Calculated properties

We ran HSE on NaBa2O6At [Fm-3m] (-2.4% uniaxial strain along [001]) and found that its mass density is 6.622 g/cm3, its average distance from each atom to its closest neighbor is 2.186 Å, its shortest O–X distance (X in the first shell) is 1.947 Å, its first-shell O bond distance (max.) is 1.965 Å and its mean transverse normal strain is 0.589 %.
We ran r2SCAN+rVV10 on W2PtTe3Se3 [R3] and found that its mass density is 8.971 g/cm3, its average distance from each atom to its closest neighbor is 2.582 Å, its cell parameter a is 6.407 Å, its lattice parameter c is 18.47 Å and its mean distance between the tungsten site and the 6 closest atoms is 2.652 Å.
We ran r²SCAN on CoMg2Ca [Cmcm] and found that its mass density is 2.857 g/cm3, its average distance from each atom to its closest neighbor is 2.750 Å, its cell parameter a is 4.124 Å, its b is 10.45 Å, its lattice parameter c is 7.968 Å and its mean distance between the cobalt site and the 9 closest atoms is 2.791 Å.
We ran r²SCAN on In2B4P3Sb3 [P3m1] and found that its mass density is 5.265 g/cm3, its average distance from each atom to its closest neighbor is 2.199 Å, its cell parameter a is 3.491 Å, its lattice parameter c is 21.85 Å and its mean distance between the boron site and the 4 closest atoms is 2.127 Å.
We ran GGA-PBEsol on Zn4Pt5Co [P4/mmm] and found that its mass density is 15.60 g/cm3, its average distance from each atom to its closest neighbor is 2.642 Å, its cell parameter a is 2.795 Å, its lattice parameter c is 17.65 Å and its mean distance between the cobalt site and the 12 closest atoms is 2.670 Å.
We ran HSE06+D3 on CSe2 [Cmce] (under 2 GPa pressure) and found that its mass density is 3.679 g/cm3, its average distance from each atom to its closest neighbor is 1.686 Å and its shortest C nearest-neighbor distance is 1.686 Å.
When Al4B3N3As4 [R3m] is calculated with r²SCAN, the mass density is 4.250 g/cm3, the average distance from each atom to its closest neighbor is 1.955 Å, the cell parameter a is 2.845 Å, the lattice parameter c is 80.60 Å and the mean distance between the nitrogen site and the 4 closest atoms is 1.782 Å.
When KHSe [P21/m] is calculated with GGA-PBEsol, the mass density is 2.678 g/cm3, the lattice parameter c is 6.720 Å and the mean distance between the potassium site and the 10 closest atoms is 3.276 Å.
We ran HSE on Zn3MgSe4 [C2/m] and found that its mass density is 5.683 g/cm3, its average distance from each atom to its closest neighbor is 2.548 Å, its cell parameter a is 12.68 Å, its b is 3.816 Å, its lattice parameter c is 6.610 Å and its β angle of the conventional unit cell is 101.4 degrees.
We ran GGA-PBEsol on V2NdBaO5 [P4/mmm] and found that its mass density is 7.025 g/cm3, its average distance from each atom to its closest neighbor is 2.094 Å, its cell parameter a is 3.871 Å, its lattice parameter c is 7.312 Å and its mean distance between the vanadium site and the 5 closest atoms is 1.948 Å.
When Fe2Pd12ZnHg [I4/mmm] (spins alternating (101) planes) is calculated with GGA-PBEsol, the mass density is 11.84 g/cm3 and the average distance from each atom to its closest neighbor is 2.693 Å.
We ran r²SCAN on CdPb3Se4 [I4/mmm] and found that its mass density is 7.795 g/cm3, its average distance from each atom to its closest neighbor is 2.934 Å, its cell parameter a is 6.102 Å, its lattice parameter c is 12.02 Å and its mean distance between the cadmium site and the 6 closest atoms is 2.967 Å.
We ran r²SCAN on Cs4KCuO2Te [P4/mmm] and found that its mass density is 4.042 g/cm3, its average distance from each atom to its closest neighbor is 2.674 Å, its cell parameter a is 6.043 Å, its lattice parameter c is 8.931 Å and its mean distance between the tellurium site and the 12 closest atoms is 4.008 Å.
When FeB [Pnma] is calculated with GGA-PBEsol, the mass density is 7.156 g/cm3, the average distance from each atom to its closest neighbor is 1.955 Å, the cell parameter a is 5.319 Å, the b is 2.939 Å, the lattice parameter c is 3.958 Å and the mean distance between the iron site and the 7 closest atoms is 2.120 Å. Experiment gives it a density of 6.75 g/cm³ and a = 5.502, b = 2.948, c = 4.06 Å (300 K, diffraction, on the paper's own axes).
When NbTaAl2O8 [P2] is calculated with r²SCAN, the mass density is 6.282 g/cm3, the average distance from each atom to its closest neighbor is 1.893 Å, the cell parameter a is 4.532 Å, the b is 5.453 Å, the lattice parameter c is 4.877 Å and the β angle of the conventional unit cell is 91.64 degrees.
When RuBa3Sb2O6 [P-3m1] is calculated with r²SCAN, the mass density is 6.913 g/cm3, the average distance from each atom to its closest neighbor is 2.232 Å, the cell parameter a is 5.814 Å, the lattice parameter c is 6.996 Å and the mean distance between the ruthenium site and the 6 closest atoms is 2.141 Å.